First-principles data

crystal  symmetry  case  theory  remark  highest zone-center phonon [cm⁻¹]  measured
Sc₆Sn₂SiTe₃  C2/m, No. 12  1.5 GPa  DFT (PBEsol)  without LO-TO splitting  314  -
Zr₃TiV₄Ge₄  I4mm, No. 107  -  PET-MAD-S 1.6 (machine-learned potential)  without LO-TO splitting  296  -
MoP  P-6m2  +2.4% shear strain between [11-20] and [0001]  PET-OMAD-S (machine-learned potential)  without LO-TO splitting  421  unstrained MoP (P-6m2): highest zone-centre phonon 409 cm⁻¹ (single crystal, Raman at room temperature)
lithium bisulfide  Ama2, No. 40  -  HSE06 hybrid DFT  without LO-TO splitting  2682  -